According to TM, W2VSnSe8 (#156) (remark: doubtful: it includes the strain energy of another functional's geometry) has an energy of formation of -0.38 eV per atom.
According to PBEsol, Ni3Ga (Fm-3m) (remark: doubtful: the cell is unstable against strain in DFT) has an elastic constant C11 of 178.5 GPa, an elastic constant C12 of 222.3 GPa and an elastic constant C44 of 144.9 GPa.
According to GFN1-xTB (tight binding), 2H-SiC (#186) has an elastic constant C44 of 107.4 GPa, a Poisson's ratio (Hill average) of 0.231, a Vickers hardness (empirical estimate) of 20.07 GPa, a longitudinal speed of sound in a polycrystal of 11.37 km/s, a transverse speed of sound in a polycrystal of 6.721 km/s and an elastic Debye temperature of 987.4 K. Experimentally, SiC (3C, F-43m) has a Debye temperature of 1200 K (300 K). Experimentally, SiC (6-layer polytype, P63mc) has a Vickers hardness of 23.4 GPa (ceramic, hot pressed 2000 C with 0.83 wt% Al additive, mostly 6H). Experimentally, SiC (phase not stated) has a Poisson's ratio of 0.19 (ceramic, sintered), a longitudinal speed of sound of 12.5 km/s (macroscopically isotropic) and a transverse speed of sound of 7.74 km/s (ceramic, SiC-B grade, density 3.23 g/cm3).
According to PBEsol, Te2SeSO8 (#8) (-0.8% uniaxial strain along [100]) (remark: doubtful) has a hole mass (harmonic mean over directions) of 2.659 m_e.
According to LDA, AlGa2N3 (#36) has a calculated band gap of 2.83 eV. In experiments on AlGa2N3 (alloy, P63mc), the band gap is 4.09 eV (film, photoluminescence peak).
At the r2SCAN level, ordered Si0.5Sn0.5 (#216) (+1.5% biaxial strain in the (111) plane, other dimensions held) shows a lowest optical phonon at the zone centre (negative if imaginary) of 336.7 cm⁻¹.
At the PBEsol level, Ba2Fe2OSe2Br2 (#139) (remark: without LO-TO splitting) shows a top optical phonon of 251 cm⁻¹.
According to DSH, zinc blende MgSe (#216) (-1.5% biaxial strain in the (001) plane) has an onset of strong absorption (10 per μm) of 5.413 eV, a reflectance at 589 nm of 11.79 %, a refractive index at 589 nm of 2.046, an extinction coefficient at 589 nm of 0.000, a refractive index at 193 nm of 3.334 and an extinction coefficient at 193 nm of 0.763. Experimentally, unstrained MgSe (phase not stated) has a refractive index of 2.48 (at 589 nm).
At the r2SCAN level, Ag3P11 (#8) (+1% biaxial strain in the (100) plane) shows a volume of 20.7 Å³ per atom. Measurements on unstrained Ag3P11 (Cm) find a volume of 20.31 Å³/atom (diffraction).
According to HISS, Ca3Ag2Ga (#123) (+2% biaxial strain in the (100) plane) has a volume of 26.8 Å³ per atom.
According to LDA, fcc Xe (Fm-3m) has a mean electron mass of 0.39 electron masses.
At the r²SCAN-L level, MgScPt2Ga2 (#164) shows an energy of formation of -0.86 eV per atom.
At the rVV10 level, Al3S4 (C2/m) shows an energy of formation of -1.01 eV per atom.
At the PET-OMAD-S (machine-learned potential) level, TiCu5 (#216) (+1.5% uniaxial strain along [110], other dimensions held) shows an energy relative to the unstrained cell of 2.133 meV/atom and a uniaxial stress, positive in tension of 3.596 GPa.
At the r²SCAN+D3(BJ) level, HfZrTiS3Se3 (#8) shows a median energy of the optical transitions of 2.812 eV.
At the PBEsol+SOC level, MgTaCo4Ga2 (#123) shows a net moment of 0.14 μB per atom.
At the PBEsol level, Ba2ZnF6 (#139) shows an onset of strong absorption (10 per μm) of 6.223 eV, a reflectance at 589 nm of 6.392 %, a refractive index at 589 nm of 1.677, an extinction coefficient at 589 nm of 0.000, a refractive index at 193 nm of 1.951 and an extinction coefficient at 193 nm of 0.195.
At the PET-OMat-S (machine-learned potential) level, Sc4ZrAu (#123) shows an elastic constant C44 of 40.54 GPa, a Poisson's ratio (Hill average) of 0.324, a longitudinal speed of sound in a polycrystal of 4.260 km/s, a transverse speed of sound in a polycrystal of 2.175 km/s and an elastic Debye temperature of 255.4 K.
At the PBEsol+DMFT level, RuAl2 (I4/mmm) (-1.5% biaxial strain in the (100) plane) shows a largest lasting moment of a d shell in the paramagnet of 0.029 μB, a largest instantaneous moment of a d shell of 1.376 μB and a mass enhancement of the quasiparticles of 1.095.
According to M05-2X, PbNiC2O6 (#166) (at 2.5 GPa) has a net moment of 0.20 μB per atom.
At the rev-vdW-DF2 level, Bi3SbSe2Te4 (#6) shows a median energy of the optical transitions of 1.875 eV.
According to r2SCAN, Ni3AlAg2Cu9 (Cm) has a net moment of 0.06 μB per atom.
According to PET-OMat-S (machine-learned potential), LuCo2Ni (#123) has an elastic constant C44 of 70.84 GPa, a Poisson's ratio (Hill average) of 0.333, a longitudinal speed of sound in a polycrystal of 4.213 km/s, a transverse speed of sound in a polycrystal of 2.109 km/s and an elastic Debye temperature of 294.0 K.
According to r²SCAN+SOC, Ga7P2Bi4Sb (#160) (remark: doubtful: it includes the strain energy of another functional's geometry) has an energy of formation of -0.08 eV per atom.
According to r²SCANh+SOC, HgTl4P4Te (#160) has a volume of 28.4 Å³ per atom.
At the PBEsol level, B6PN3Sb2 (#156) shows a lowest optical phonon at the zone centre (negative if imaginary) of -71.16 cm⁻¹.
According to LDA, Ba2SnTiO6 (#123) (started as Pmm2) has a volume of 13.0 Å³ per atom.
According to PBEsol, CoPtNi2Ag4 (#107) has a lowest optical phonon at the zone centre (negative if imaginary) of 94.11 cm⁻¹.
At the HSE03 level, VSn2PtS8 (#10) (-3.6% uniaxial strain along [100]) (remark: doubtful: the cells may be in different spin or electronic states, so their differences needn't come from the stated change) shows a largest spin moment on one atom of 1.116 μB.
At the CHGNet 0.3.0 (machine-learned potential) level, Cs4CrGeBr12 (#166) (-1.5% uniaxial strain along [0001]) shows an energy relative to the unstrained cell of 0.312 meV/atom and a uniaxial stress, positive in tension of -0.180 GPa.
According to PET-OMat-S (machine-learned potential), MnIr3Al2 (#164) has a lowest optical phonon at the zone centre (negative if imaginary) of 130.0 cm⁻¹.
At the OFR2 level, H4GeNBr3 (R3) shows a mean electron mass of 0.71 electron masses.